DFT results

| compound | symmetry | case | experiment | method | volume [Å³/atom] |
|---|---|---|---|---|---|
| NbScSn | P4/nmm, no. 129 | - | - | TM | 21.3 |
| Be2KLiP2 | C2/m, no. 12 | - | - | PET-OMAD-S+D3(BJ) (machine-learned potential) | 15.7 |
| BaN2 | C2/c | - | volume 18.37 Å³/atom (295 K, diffraction) | r2SCAN-L | 18.3 |
| rock-salt ZrN | Fm-3m | -2.4% uniaxial strain along [001] | unstrained ZrN (Fm-3m): volume 11.99 Å³/atom (diffraction) | DFT (LDA) | 11.4 |
| GaHfIr2 | I4/mmm, no. 139 | under biaxial strain of -0.8% in the (001) plane | - | DFT (PBEsol) | 15.3 |
| Au2GaLaTi | I-4m2, no. 119 | - | - | HISS | 21.3 |
| open-framework Si (Si24) | - | under biaxial strain of +1% in the (010) plane | unstrained Si (Fd-3m): volume 20.02 Å³/atom (diffraction) | DFT (r2SCAN) | 22.1 |
| AgAs2CdLa | P3m1, no. 156 | - | - | DFT (r2SCAN) | 24.3 |
| AgPdSn | Imm2 | - | - | PET-OMat-S (machine-learned potential) | 18.7 |
| Al2Cu2SSeTe2 | P1, no. 1 | - | - | PET-MAD-S 1.6 (machine-learned potential) | 23.4 |
| Cu2FeCl4 | I-42m | - | - | r2SCAN+rVV10 | 21.1 |
| Sb2SnY | P4/mmm, no. 123 | - | - | PET-OMAD-S (machine-learned potential) | 29.1 |
| Bi2SbSc3 | P-3m1, no. 164 | - | - | DFT (PBEsol) | 25.6 |
| BaLaSTe | C2/m, no. 12 | - | - | DFT (PBEsol) | 31.6 |
| Al2Co3Mo3 | R32, no. 155 | 12 GPa | - | SG4 | 12.5 |
| BaMg2S2Se | Immm, no. 71 | - | - | DFT (LDA) | 22.9 |
| CaCd2Te4Zn | R3m, no. 160 | - | - | DFT (LDA) | 33.7 |
| AgAl5 | P2/m, no. 10 | - | - | DFT (r2SCAN) | 16.2 |
| Zn3Al | P-6m2 | - | - | DFT (PBEsol) | 14.9 |
| Au3Pt | P4/mmm, no. 123 | - | - | DFT (PBEsol) | 16.5 |
| InGa5NPSb4 | Pmm2 | - | - | DFT (PBEsol) | 24.3 |
| CaZrGeO5 | C2/c | -1.6% biaxial strain in the (001) plane | - | CHGNet 0.3.0 (machine-learned potential) | 13.8 |
| CuGaMgPt | F-43m, no. 216 | - | - | hybrid DFT (HSE06) | 14.7 |
| MgRu2Sc3 | P4/mmm, no. 123 | - | - | PET-OMat-S (machine-learned potential) | 19.2 |
| Ga2MgS3Te | P1, no. 1 | - | - | PET-OMat-S (machine-learned potential) | 25.4 |
| STi3 | R-3c, no. 167 | - | - | DFT (PBEsol) | 16.6 |
| AgAu4Zr | F-43m, no. 216 | - | - | vdW-DF3-opt2 | 18.7 |
| zinc-blende GeSi | F-43m, no. 216 | - | - | AM05 | 21.5 |
| NiPtV6 | Pm-3, no. 200 | - | - | SCAN+rVV10 | 12.8 |
| MnP2RuY | I-4m2, no. 119 | - | - | HISS | 14.6 |
| MoRu2W | P4/mmm, no. 123 | - | - | SOGGA | 14.4 |
| Hf4PtS6Se4 | P3m1, no. 156 | - | - | PET-MAD-S 1.6+D3(BJ) (machine-learned potential) | 22.6 |